Simulation summary

brannerite UTi$_2$O$_6$ by r2SCAN+U → ΔE$_f$ -3.44 eV atom⁻¹ [experiment: formation enthalpy = -2978 kJ/mol (for the composition U₀.₉₇Ti₂.₀₃O₆, at 298 K, by oxide melt solution calorimetry)]
FeO(OH) (I4/m) by GGA-PBE → ΔE$_f$ -1.12 eV atom⁻¹ [experiment: FeO(OH) (Pnma): formation enthalpy = -560 kJ/mol (powder, 298.15 K, transposed temperature drop calorimetry)]
Ba$_2$TbSbO$_6$ (Fm$\bar{3}$m, No. 225) by r2SCAN meta-GGA → ΔE$_f$ -2.95 eV atom⁻¹
NaUO2Br2 (Amm2) by r2SCAN+U → ΔE$_f$ -2.49 eV atom⁻¹
K$_3$SbO$_4$ (I$\bar{4}$2m, No. 121) by GGA-PBE → ΔE$_f$ -1.55 eV atom⁻¹
BeSiN$_2$ (beryllium silicon nitride) (P3m1, No. 156) by r2SCAN meta-GGA → ΔE$_f$ -1.22 eV atom⁻¹
Sr3RuO6 (P21/c) by r2SCAN meta-GGA → ΔE$_f$ -2.33 eV atom⁻¹
Li$_8$Fe$_3$Pd$_9$ (Pmmm, No. 47) by r2SCAN meta-GGA → ΔE$_f$ -0.31 eV atom⁻¹
MnTi$_2$Cl$_6$ (P$\bar{3}$1m, No. 162) by r2SCAN+U+rVV10 → ΔE$_f$ -1.80 eV atom⁻¹
KSi2N3 (P21/c) by r2SCAN+rVV10 → ΔE$_f$ -1.07 eV atom⁻¹
Ta$_8$NiSe (P4/nmm, No. 129) by r2SCAN+rVV10 → ΔE$_f$ -0.19 eV atom⁻¹
KLuTi$_2$O$_6$ (R3, No. 146) by r2SCAN+U → ΔE$_f$ -3.26 eV atom⁻¹
Y2CS (R-3m) by r2SCAN meta-GGA → ΔE$_f$ -1.54 eV atom⁻¹
CuMn$_{12}$Cl$_{26}$ (P$\bar{1}$, No. 2) by r2SCAN+U → ΔE$_f$ -1.55 eV atom⁻¹
AgZn$_2$BS$_4$ (P$\bar{4}$2m, No. 111) by r2SCANh → ΔE$_f$ -0.60 eV atom⁻¹
NaBeN (R$\bar{3}$m, No. 166) by r2SCAN+rVV10 → ΔE$_f$ -0.58 eV atom⁻¹